Computed values

formula & symmetry & system & lab value & functional & remark & result \\
\hline
CaCd$_{3}$C$_{4}$O$_{12}$ & P$\bar{1}$ & - & - & r2SCAN & - & density ρ 4.247 g/cc; avg. NN distance r$_{NN}$ 1.494 Å; unit-cell parameter a 4.488 Å; lattice parameter b 6.512 Å; length of lattice vector c 8.260 Å; average distance between Ca and its 6 nearest neighbours 2.358 Å \\
LaCeO$_{2}$Te(100) & I4mm & 4.1 Å thick film & - & MACE-MPA-0 (machine-learned potential) & - & surface energy σ 0.6 J m-2 \\
WGeSi & I4mm & - & - & revPBE & doubtful: the average over energy may be far from the value at the Fermi level itself, and can even change the other way & average DOS within approximately ±0.4 eV of the Fermi level 0.190 states/eV per atom \\
YPtBi & F-43m & (110) surface, 7.2 Å film & - & PBEsol & doubtful: it includes the strain energy of another functional's geometry & surface energy σ 1.2 J m-2 \\
AgAl & R-3m & - & - & LDA & - & V/N 16 Å³/atom \\
2H-AlN(10$\bar{1}$0) & - & 5.4 Å thick film & - & PBEsol & doubtful: it includes the strain energy of another functional's geometry & surface energy σ 2.1 J m-2 \\
ordered Hf$_{0.5}$Ti$_{0.5}$Ge$_{0.5}$Si$_{1.5}$ & C2 & - & - & PET-OMat-S (machine-learned potential) & - & K$_{0}$ 127 GPa \\
spinel MgGa$_{2}$O$_{4}$ & - & - & - & PBE+D3(BJ) & - & formation energy -2.2 eV atom⁻¹ \\
GeBi2Sb2Te7 & P3m1 & neutral Sb vacancy (site 1 of 2), 36-atom cell & - & LDA & doubtful & total spin magnetic moment of the cell 0.356 Bohr magnetons; highest spin moment of any atom 0.069 Bohr magnetons \\
cubic BP & - & - & bulk modulus = 173 GPa (zinc blende, elastic measurements) & PBEsol & - & K$_{0}$ 169 GPa \\
AlB$_{5}$P$_{5}$N & P31m & - & - & PET-MAD-S 1.6 (machine-learned potential) & - & K$_{0}$ 164 GPa \\
NbMoV$_{8}$Si$_{6}$ & I$\bar{4}$2m & - & - & PBEsol & - & formation energy -0.6 eV atom⁻¹ \\
CoAu$_{3}$Cu$_{2}$Sn$_{6}$(10$\bar{1}$0) & P$\bar{3}$m1 & 3.6 Å thick film & - & PBEsol & - & electron work function 4.5 eV \\
Sn2GeSi & - & (010) film, about 8 Å thick (on the ordered crystal's own axes), with As for the outermost Ge & - & r2SCAN & - & electron work function 4.4 eV \\
BiSb$_{3}$Se$_{3}$Te$_{3}$ & - & two-dimensional crystal & - & PBEsol+D3(BJ) & doubtful & ionization potential (IP) 5.6 eV \\
orthorhombic PtSi(010) & Pnma & 7.2 Å thick film & - & PBEsol & doubtful & average DOS within approximately ±0.2 eV of the Fermi level 0.360 states/eV per atom \\